Computed values

[HSE03] Sr2NiCu3Si2 (strontium nickel copper silicide) (No. 156), (11-20) surface plane, 8.1 Å film: density of states within about 0.2 eV of the Fermi energy = 0.360 states/eV per atom
[rev-vdW-DF2] Ca-Cu-Al compound CaCu2Al, film with its surfaces parallel to the (11-20) planes, about 10 Å thick, with Sn for the outermost Al: WF = 4.18 eV
[DFT-PBEsol] Li2O (lithium oxide) (No. 136), (001) surface plane, 9.2 Å film: E_vac − E_VBM = 4.87 eV
[hybrid DFT (HSE06)] Zr6CuTe2 (zirconium copper telluride) (No. 189), (10-10) surface plane, 13.1 Å film: density of states within about 0.2 eV of the Fermi energy = 0.873 states/eV per atom
[MACE-MPA-0 (machine-learned potential)] VMo2S4 (vanadium molybdenum sulfide) (No. 2), W_Mo, 1 in 8: ΔE_sub = 0.43 eV
[optB88-vdW] MgZr3Ir2NiGa2 (No. 38): density of states within about 0.4 eV of the Fermi energy = 0.570 states/eV per atom
[OFR2] AgAlO2 (Pna21), Nb substituting for Al, 1 in 8 (remark: doubtful: it includes the strain energy of another functional's geometry): ΔE_sub = 1.74 eV
[DFT-PBEsol] Ni-Cu-Sn compound NiCu2Sn4 (No. 12): volume = 18.6 A^3/atom
[r2SCAN+rVV10] Hf3Te2 (hafnium telluride) (No. 139), K_Hf (13-fold site), 1 in 15: ΔE_sub = 2.54 eV
[PET-OMat-S+D3(BJ) (machine-learned potential)] Mg2Zn3Te5 (magnesium zinc telluride) (No. 119), neutral Vac_Zn (site 1 of 2), 30-atom cell, from the pure elements: defect formation energy = 2.23 eV
[hybrid DFT (HSE06)] Ta3RuSe8 (tantalum ruthenium selenide) (No. 8), Bi_Se (site 3 of 4), 1 in 16 (remark: doubtful: it includes the strain energy of another functional's geometry): ΔE_sub = 1.98 eV
[hybrid DFT (HSE06)] Fe-Ga compound Fe2Ga3 (No. 164), (0001) surface plane, 14.6 Å film: theoretical band gap = 0.00 eV
[DFT (r2SCAN)] Rb2In2Se3S (No. 6): volume = 28.1 A^3/atom
[r2SCAN-L] YRh2As2 (P4/nmm), neutral Y vacancy, 30-atom cell, from the pure elements (remark: doubtful: it includes the strain energy of another functional's geometry): defect formation energy = 3.61 eV
[hybrid DFT (HSE06)] Mg-Rh-In compound Mg2RhIn3 (No. 51), neutral Mg_Rh, 24-atom cell: density of states within about 0.4 eV of the Fermi energy = 0.248 states/eV per atom
[rVV10] Mg-Rh compound Mg2Rh (No. 189): density of states within about 0.4 eV of the Fermi energy = 0.350 states/eV per atom
[ωB97X] Ga3AlN4 (gallium aluminum nitride) (No. 160), C_N (site 4 of 4), 1 in 16: theoretical largest energy gap near the Fermi level = 3.004 eV, theoretical energy gap between occupied and unoccupied states = 0.000 eV, net spin magnetic moment per cell = 1 Bohr magnetons, largest on-site spin moment = 0.371 Bohr magnetons; vs measured: Ga3AlN4 (alloy, P63mc): band gap 3.95 eV (film, 106 nm, 300 K, spectroscopic ellipsometry)
[DFT-PBEsol] Nb2AsP (No. 8), neutral Vac_Nb (site 4 of 4), 24-atom cell, from the pure elements: defect formation energy = 4.18 eV
[hybrid DFT (HSE06)] Sr3SeF3 (No. 148), neutral Vac_F, 28-atom cell: average nearest-neighbor outward relaxation at the defect site = 0.070 Å, maximum host-atom displacement = 0.113 Å
[DFT (LDA)] Fe-Pt-Al compound Fe2PtAl3 (No. 123), (110) surface plane, 8.2 Å film: magnetization M = 0.37 Bohr magnetons per atom
[PET-OMAD-S (machine-learned potential)] C15 TaV2 (Fd-3m), Sc substituting for V, 1 in 16: ΔE_sub = 1.71 eV
[DFT (r2SCAN)] Ta-Pt-Pd compound Ta2PtPd4 (No. 12): volume = 15.5 A^3/atom
[DFT (r2SCAN)] W-Ta-Mo compound W5TaMo3 (No. 44): average distance from Ta to its 8 nearest neighbors = 2.777 Å
[hybrid DFT (HSE06)] In3Al3As4Sb2 (No. 8), neutral Vac_As (site 2 of 4), 36-atom cell, from the pure elements (remark: doubtful: it includes the strain energy of another functional's geometry): defect formation energy = 3.28 eV